Computed values

Task: estimate the r2SCAN+U result for MnTi2Cl6 (C2/c).
Answer: max. atomic moment 4.47 μ_B, volume magnetization μ_0M 0.00 T and energy of the lowest non-ferromagnetic order relative to the ferromagnetic state -14 meV per magnetic atom

Task: estimate the r²SCAN result for MnFe2Se3 (I-4m2).
Answer: max. atomic moment 4.24 μ_B, volume magnetization μ_0M 0.00 T and energy of the lowest non-ferromagnetic order relative to the ferromagnetic state -245 meV per magnetic atom

Task: estimate the r²SCAN result for CaMnSi (P4/nmm).
Answer: max. atomic moment 3.75 μ_B, volume magnetization μ_0M 0.00 T and energy of the lowest non-ferromagnetic order relative to the ferromagnetic state -297 meV per magnetic atom
Experimentally, it has an ordered moment of 3.3 μB (for Mn, roughly, by neutron diffraction).